First-principles data

formula	symmetry	method	remark	result	measured
ScZnCH	R3̄m	DFT-r2SCAN	-	V/N 10.8 Å³ per atom	-
Cs₄NaPbNS₃	P1	DFT-r2SCAN	-	V/N 37.2 Å³ per atom	-
GeTeSe	P3m1	r2SCAN+rVV10	-	V/N 25.5 Å³ per atom	-
CaAgAs	Pnma	r2SCAN+rVV10	-	V/N 21.1 Å³ per atom	CaAgAs (P-62m): volume = 21.32 Å³/atom (diffraction)
LaCu₂O₄	C2/c	r2SCAN+U	the magnetic order is undecided	magnetic moment 0.14 Bohr magnetons per atom	-
Cs3NaGe4	Pnma	DFT-HSE06	-	calculated Eg^dir 1.73 eV; bandgap calculated with spin–orbit coupling (SOC) 1.71 eV; calculated density 3.82 g/cc; energy above the convex hull of competing phases -3 meV/atom	-
Bi₂RuO₅	P2₁/c	DFT-r2SCAN	-	calculated density 8.44 g/cc; energy above the convex hull of competing phases 97 meV/atom; cohesive energy 4.29 eV per atom	-
TiMo₄Fe₃	R3̄m	DFT-PBEsol	-	enthalpy of formation 0.05 eV per atom	-